First-principles data

| formula | space group | case | theory | remark | result | lab value |
|---|---|---|---|---|---|---|
| 21H-SiC | P3m1, #156 | +1% biaxial strain in the (0001) plane | HSE | - | unit cell dimension a 3.105 Å; cell parameter along the c axis 52.66 Å; ρ$_{calc}$ 3.181 g/cm³; mean distance to the closest neighbouring atom 1.888 Å; shortest bond length from C to its first coordination sphere 1.886 Å; longest C–neighbour distance in the first coordination sphere 1.898 Å | unstrained SiC (moissanite, P63mc): density = 3.22 g/cm³ (synthetic); unstrained SiC (α, 19-layer, P3m1): a = 3.073, c = 47.75 Å |
| Ba$_2$CaRuS$_6$ | I4/m, #87 | - | MACE-MPA-0 (machine-learned potential) | without LO-TO splitting | highest phonon wavenumber at q = 0 (without LO–TO splitting) 304 cm⁻¹ | - |
| CuCo2Sn2 | Pmma | +1.6% biaxial strain in the (100) plane | PET-OMat-S (machine-learned potential) | - | E$_{strain}$ 5.895 meV atom⁻¹; half-trace of the in-plane stress tensor (compression negative) 3.693 GPa | - |
| VPdS2 | P-6m2 | - | GGA-PBEsol | - | elastic tensor component C$_{13}$ 74.87 GPa; elastic tensor component C$_{33}$ 504.7 GPa; elastic tensor component C$_{44}$ 33.96 GPa; Poisson's ratio (Hill) 0.298; longitudinal wave speed c$_L$ in a polycrystal 5.918 km s⁻¹; S-wave velocity of the polycrystalline material 3.172 km s⁻¹ | - |
| NbMoAuAl$_5$ | Pmm2, #25 | - | GGA-PBEsol | - | Debye temperature derived from elastic moduli 480.1 K | - |
| TaRu$_3$ | Pm$\bar{3}$m, #221 | - | r²SCAN | - | elastic tensor component C$_{44}$ 184.6 GPa; Poisson's ratio (Hill) 0.301; longitudinal wave speed c$_L$ in a polycrystal 5.898 km s⁻¹; S-wave velocity of the polycrystalline material 3.149 km s⁻¹; Debye temperature derived from elastic moduli 429.4 K | - |
| Mn$_2$GeCl$_6$ | C2/m, #12 | on the lattice of Mn2GeBr6 | rVV10 | - | maximum site-projected spin moment 4.521 μB | - |
| WNb$_4$ | C2/m, #12 | - | r²SCAN | - | N(E) within ~0.2 eV of E$_F$ 1.128 states/eV per atom | - |
| ZrTiGe$_2$O$_8$ | I$\bar{4}$, #82 | -1.2% biaxial strain in the (001) plane | rigid-ion Morse (force field) | - | volume 10.6 Å³ per atom | - |
| CdTi2C | R-3m | - | r²SCAN | - | N(E) within ~0.2 eV of E$_F$ 0.476 states/eV per atom; mean Fermi speed 3.605 10⁵ m/s | - |
| VSn$_2$S$_6$ | R$\bar{3}$, #148 | on the lattice of NbSn2S6 | HSE | - | calculated E$_{gap}$ 0.00 eV | - |
| CoSn4 | P4/nbm | -0.5% biaxial strain in the (001) plane | GGA-PBEsol | - | volume 21.5 Å³ per atom | - |
| NbWMn2 | Pm-3m | - | DFT-LDA | doubtful: it includes the strain energy of another functional's geometry | ΔE relative to the Fm$\bar{3}$m configuration 5.749 meV atom⁻¹ | - |
| AlOCl | - | isolated sheet, on the lattice of VOCl | GGA-PBEsol | - | valence band maximum below the vacuum level 8.10 eV | - |
| La$_5$N$_4$As | Immm, #71 | - | SevenNet-0 (machine-learned potential) | without LO-TO splitting | highest phonon wavenumber at q = 0 (without LO–TO splitting) 402 cm⁻¹ | - |
| kyanite (Al$_2$SiO$_5$) | - | -2.4% biaxial strain in the (100) plane | HSE | - | calculated E$_{gap}$ 8.04 eV | unstrained Al2SiO5 (kyanite, P-1): band gap = 9.4 eV (300 K, normal-incidence specular reflectance) |
| Pd$_3$Si$_4$ | R$\bar{3}$m, #166 | - | MACE-MPA-0 (machine-learned potential) | - | bulk modulus B$_0$ 138 GPa | - |
| CrNbN2 | Cm | - | GGA-PBEsol | - | volume 9.6 Å³ per atom | - |
| LaTeO | Cmce, #64 | +1.5% biaxial strain in the (001) plane, other dimensions held | mBEEF | - | calculated E$_{gap}$ 0.00 eV | - |
| Ga5PAs3Sb | Imm2 | - | HSE | - | calculated E$_{gap}$ 1.08 eV | - |
| Cs$_3$Rb$_3$Bi$_2$ | P3m1, #156 | +0.8% biaxial strain in the (0001) plane | HSE | - | out-of-plane strain ε$_⊥$ for the (0001) orientation -0.303 % | - |
| InCoGaF$_6$ | C2, #5 | - | HSE | doubtful: two programs disagree under PBEsol | mean distance to the closest neighbouring atom 2.021 Å; cell parameter along the c axis 6.064 Å | - |
| HfZrVSe$_6$ | R3, #146 | on the lattice of HfZrVS6 | optB88-vdW | - | calculated E$_{gap}$ 0.00 eV | - |
| La$_2$O$_3$ | Pnma, #62 | -1% biaxial strain in the (100) plane | PET-OMat-S+D3(BJ) (machine-learned potential) | - | volume 15.5 Å³ per atom | unstrained La2O3 (Ia-3): volume = 18.62 Å³/atom (diffraction) |
| LaMnSbO$_6$ | P312, #149 | -2% biaxial strain in the (0001) plane | rVV10+U | - | volume 13.4 Å³ per atom | - |
| MgLa$_2$CoAg | P4/mmm, #123 | - | r²SCAN | - | N(E) within ~0.2 eV of E$_F$ 0.601 states/eV per atom | - |
| HfZr$_3$STe$_7$ | P3m1, #156 | - | DFT-LDA | - | N(E) within ~0.4 eV of E$_F$ 0.338 states/eV per atom | - |
| LaPS | Pnma, #62 | -1.5% uniaxial strain along [100] | GGA-PBEsol | - | volume 22.0 Å³ per atom | - |
| B2 ZnO | - | - | SCAN+rVV10 | - | volume 9.1 Å³ per atom | ZnO (P63mc): volume = 11.90 Å³/atom (298 K, diffraction) |
| PtZnPb$_2$O$_6$ | R3, #146 | R3 order with 40% unlike pairs | GGA-PBEsol | - | formation energy per atom -0.99 eV per atom | - |
| Ni5Si | P-62m | - | GGA-PBEsol | - | volume 10.3 Å³ per atom | - |
| SrAuSn$_2$Ge | I4mm, #107 | - | GGA-PBEsol | - | formation energy per atom -0.48 eV per atom | - |